DFT results

With PBEsol, we obtain for V3N2 [R-3c] an elastic stiffness c33 of 467.2 GPa, an elastic stiffness c44 of 144.8 GPa, a ν_VRH of 0.296, a longitudinal wave speed c_L in a polycrystal of 8.879 km/s, a transverse wave speed c_T in a polycrystalline solid of 4.781 km/s and an elastic-constant Debye temperature T_D of 748.9 K.

With PBEsol, we obtain for Sr2RuCoSi2 [P-4m2] an elastic stiffness c33 of 21.06 GPa, an elastic stiffness c44 of 22.43 GPa, a ν_VRH of 0.165, a longitudinal wave speed c_L in a polycrystal of 3.963 km/s, a transverse wave speed c_T in a polycrystalline solid of 2.510 km/s and an elastic-constant Debye temperature T_D of 289.4 K.

Calculations on BaIr2As2 [I4/mmm] with PBEsol yield an elastic stiffness c33 of 109.7 GPa, an elastic stiffness c44 of 29.70 GPa, a ν_VRH of 0.293, a longitudinal wave speed c_L in a polycrystal of 3.846 km/s, a transverse wave speed c_T in a polycrystalline solid of 2.082 km/s and an elastic-constant Debye temperature T_D of 251.4 K. In the lab, it shows a Debye temperature of 202 K (polycrystal, calorimetric, T³ term of the heat capacity).

Calculations on ZrTi2Ru3 [P4/mmm] with PBEsol yield an elastic stiffness c33 of 394.0 GPa, an elastic stiffness c44 of 79.64 GPa, a ν_VRH of 0.305, a longitudinal wave speed c_L in a polycrystal of 6.238 km/s, a transverse wave speed c_T in a polycrystalline solid of 3.304 km/s and an elastic-constant Debye temperature T_D of 445.4 K.

Calculations on ZrTiNb2N4 [P3m1] with PBEsol yield an elastic stiffness c33 of 603.4 GPa, an elastic stiffness c44 of 123.0 GPa, a ν_VRH of 0.276, a longitudinal wave speed c_L in a polycrystal of 8.303 km/s, a transverse wave speed c_T in a polycrystalline solid of 4.621 km/s and an elastic-constant Debye temperature T_D of 700.1 K.

With r2SCAN, we obtain for Rb2MgSnTe4 [I-42m] an elastic stiffness c33 of 48.57 GPa, an elastic stiffness c44 of 9.51 GPa, a ν_VRH of 0.246, a longitudinal wave speed c_L in a polycrystal of 2.624 km/s, a transverse wave speed c_T in a polycrystalline solid of 1.522 km/s and an elastic-constant Debye temperature T_D of 150.8 K.

Calculations on Cs2ZnSnTe4 [I-42m] with r2SCAN yield an elastic stiffness c33 of 53.21 GPa, an elastic stiffness c44 of 8.59 GPa, a ν_VRH of 0.262, a longitudinal wave speed c_L in a polycrystal of 2.427 km/s, a transverse wave speed c_T in a polycrystalline solid of 1.379 km/s and an elastic-constant Debye temperature T_D of 134.4 K.

Calculations on CoMoAs2 [P6_3/mmc] with PBEsol yield an elastic stiffness c33 of 353.8 GPa, an elastic stiffness c44 of 150.6 GPa, a ν_VRH of 0.276, a longitudinal wave speed c_L in a polycrystal of 6.169 km/s, a transverse wave speed c_T in a polycrystalline solid of 3.434 km/s and an elastic-constant Debye temperature T_D of 466.6 K.

With HSE12, we obtain for LaAuAgGe2 [I-4m2] an elastic stiffness c33 of 152.9 GPa, an elastic stiffness c44 of 65.20 GPa and a ν_VRH of 0.270.

Calculations on VZn3Ga3 [R-3m] with LDA yield an elastic stiffness c33 of 224.2 GPa, an elastic stiffness c44 of 59.54 GPa, a ν_VRH of 0.250, a longitudinal wave speed c_L in a polycrystal of 5.441 km/s, a transverse wave speed c_T in a polycrystalline solid of 3.142 km/s and an elastic-constant Debye temperature T_D of 423.9 K.

Calculations on Y2SnS [I41/amd] with r2SCAN yield an elastic stiffness c33 of 172.3 GPa, an elastic stiffness c44 of 27.85 GPa, a ν_VRH of 0.245, a longitudinal wave speed c_L in a polycrystal of 4.896 km/s, a transverse wave speed c_T in a polycrystalline solid of 2.844 km/s and an elastic-constant Debye temperature T_D of 317.2 K.

With PBEsol, we obtain for Ta4Cu3 [P6/mmm] an elastic stiffness c33 of 407.3 GPa, an elastic stiffness c44 of 77.08 GPa, a ν_VRH of 0.302, a longitudinal wave speed c_L in a polycrystal of 4.746 km/s, a transverse wave speed c_T in a polycrystalline solid of 2.526 km/s and an elastic-constant Debye temperature T_D of 341.7 K.

Calculations on Ag3Sb [P6_3/mmc] with PBEsol yield an elastic stiffness c33 of 138.4 GPa, an elastic stiffness c44 of 25.43 GPa, a ν_VRH of 0.401, a longitudinal wave speed c_L in a polycrystal of 3.589 km/s, a transverse wave speed c_T in a polycrystalline solid of 1.456 km/s and an elastic-constant Debye temperature T_D of 185.2 K.

With PBEsol, we obtain for La6AlSb2 [P-62m] an elastic stiffness c33 of 67.85 GPa, an elastic stiffness c44 of 21.78 GPa, a ν_VRH of 0.346, a longitudinal wave speed c_L in a polycrystal of 3.373 km/s, a transverse wave speed c_T in a polycrystalline solid of 1.636 km/s and an elastic-constant Debye temperature T_D of 174.5 K.

Calculations on TaNb8 [I4/mmm] with PBEsol yield an elastic stiffness c33 of 266.3 GPa, an elastic stiffness c44 of 20.84 GPa, a ν_VRH of 0.414, a longitudinal wave speed c_L in a polycrystal of 4.857 km/s, a transverse wave speed c_T in a polycrystalline solid of 1.861 km/s and an elastic-constant Debye temperature T_D of 241.9 K.

With PBEsol, we obtain for LaGa2 [P6/mmm] an elastic stiffness c33 of 105.3 GPa, an elastic stiffness c44 of 60.19 GPa, a ν_VRH of 0.195, a longitudinal wave speed c_L in a polycrystal of 4.734 km/s, a transverse wave speed c_T in a polycrystalline solid of 2.913 km/s and an elastic-constant Debye temperature T_D of 336.1 K.